Calculated properties

r2SCAN meta-GGA predicts that ZnV2O6 (Pbcn) has a formation energy of -2.32 eV per atom.
r2SCAN meta-GGA gives ordered TiGe0.25Si0.75 (P21/m) a bulk modulus B of 150 GPa.
HSE06 hybrid DFT predicts that Sr6CdHf(BO3)6 (R-3) has a calculated energy band gap of 5.85 eV.
at 1064 nm, r²SCAN carried to HSE06's gap by Miller's rule gives Hf7TiO16 (P1) a maximum SHG coefficient d for parallel pump and harmonic polarizations at 1064 nm of 6.54 pm/V, a powder SHG coefficient at 1064 nm of 3.65 pm/V and a phase-matched figure of merit d_eff²/n³ at 1064 nm of 0.38 pm²/V².
r2SCAN meta-GGA gives Ti5Ir3(110) (P4/mmm) a γ_surf of 2.08 J/m2.
r²SCAN+rVV10 gives ordered Sr0.5Ca0.5O2 (C2) a net magnetic moment μ of 0.00 Bohr magnetons per atom.
r²SCAN+rVV10 gives Mg3ZnSe4 (Pmn21) a formation energy of -1.29 eV per atom.
r²SCAN's bands fitted to HSE06's (with spin-orbit coupling) gives ordered CdSnSb0.5P1.5 (C2) an E_g of the adopted band structure in HSE06 with spin-orbit interaction of 0.73 eV.
HSE06 hybrid DFT predicts that beta-ZnP2 (P21/c) has an aa component of the lattice thermal conductivity tensor at 300 K (phonon Boltzmann equation, DFT-HSE06) of 17.24 W/m·K, a phononic thermal conductivity κ_ph parallel to the crystallographic b axis at 300 K from the BTE at the HSE06 level of 16.98 W/m·K, a BTE-predicted c-direction phonon thermal conductivity κ_ph at 300 K in HSE06 of 19.65 W/m·K, a mean free path above which phonons carry half of the heat at 300 K (Boltzmann transport, HSE06) of 338.1 nm, a Tr(κ_L)/3 of the isotope-pure crystal at 300 K from the phonon Boltzmann equation with HSE06 of 18.41 W/m·K and a Γ_4ph/Γ_total of heat-carrying modes (300 K, BTE, HSE06) of 5.3 %. Experimentally, ZnP2 (P41212) has a thermal conductivity of 14 W/(m K) (single crystal, 300 K).
r²SCAN with independent particles and HSE06's gap, at long wavelengths gives Ga4Al2O9 (C2/m) a static birefringence Δn (IPA) of 0.018 and a long-wavelength refractive index (IPA) of 1.80.
anisotropic Eliashberg theory in r²SCAN gives Dy2Pd2Ga (C2/c) an anisotropic Migdal–Eliashberg critical temperature T_c calculated with r²SCAN of 0.7 K.
HSE06 hybrid DFT predicts that C8N2F4 (C2) has a calculated energy band gap of 3.79 eV.